formula  symmetry  case  functional  computed E_g [eV]  observed
Pt2B  P63/mmc  (10-11) surface, 9.8 Å film  HSE  0.00  -
Ge4SeTe3  P2/c  (010) surface, 16.5 Å film  HSE  0.78  -
CuSi2P3  Cm  -  DFT-LDA  0.00  -
TlHgCl3  Pnma  -  HSE  3.64  band gap = 2.74 eV (single crystal, 292 K, optical absorption edge)
cubic AgInBi(110)  F-43m, cubic  12.0 Å thick layer  HSE  0.00  -
pilsenite (Bi4Te3)  -  (11-20) surface plane, 6.7 Å thick layer  GGA-PBEsol  0.00  -
tetragonal Ge2C(110)  I41/amd, tetragonal  7.4 Å thick layer  GGA-PBEsol  0.00  -
orthorhombic BaPtNiAl5  Imm2, orthorhombic  -  HSE  0.00  -